Calculated properties

Task: estimate the HSE result for InScO2 [R-3m].
Answer: calculated band gap 0.00 eV

Task: estimate the GGA-PBEsol result for RaAuSeF [P4/nmm] ((110) biaxial strain, ε = -0.5%) (remark: without LO-TO splitting).
Answer: top optical phonon 245 cm-1

Task: estimate the HSE result for KrCl2 [P42/mnm].
Answer: calculated band gap 4.53 eV

Q: What does optB88-vdW give for La4Ti4SiGeO18 [Cm] (remark: doubtful: it includes the strain energy of another functional's geometry)?
A: The energy of formation is -3.43 eV/atom.

Task: estimate the HSE result for Ca2BiSbO6 [C2/m].
Answer: mean distance from the Bi site to its 6 nearest neighbours 2.336 Å

Q: What does MS0 give for Ge2CN4 [Aea2] (same cell size and shape as Si2CN4)?
A: The calculated band gap is 4.26 eV.

Task: estimate the r²SCAN result for MnPtF6 [R-3] (+3% uniaxial strain along [11-20]).
Answer: volume 13.6 Å³/atom
In the lab, unstrained MnPtF6 (R-3) shows a volume of 13.30 Å³/atom (diffraction).

Task: estimate the LC-ωPBE+SOC result for Cs4Mg2SnSi [Amm2].
Answer: elastic Debye temperature 121.2 K

Task: estimate the GGA-PBEsol result for SrLa2SnO6 [R-3] (-4.5% [11-20] uniaxial strain, lateral dimensions fixed).
Answer: lowest optical phonon at the zone centre (negative if imaginary) 100.3 cm⁻¹, mean electronic relative permittivity 4.415 and long-wavelength refractive index (mean over directions) 2.101

Task: estimate the MACE-MPA-0 (machine-learned potential) result for InBiTa2O8 [P-1] ((001) biaxial strain, ε = -0.8%).
Answer: lowest optical phonon at the zone centre (negative if imaginary) 50.93 cm⁻¹

Task: estimate the GGA-PBEsol result for Hf3TaN [Pm-3m].
Answer: Drude plasma energy (mean over directions) 4.726 eV, resistivity times mean free path, ρλ (mean over directions) 11.52 10⁻¹⁶ Ω m², Poisson's ratio (Hill average) 0.259, longitudinal speed of sound in a polycrystal 4.745 km/s, transverse speed of sound in a polycrystal 2.705 km/s and elastic Debye temperature 347.5 K

Task: estimate the r²SCAN result for TiIrCdAl [F-43m].
Answer: hole mass (harmonic mean over directions) 0.696 m_e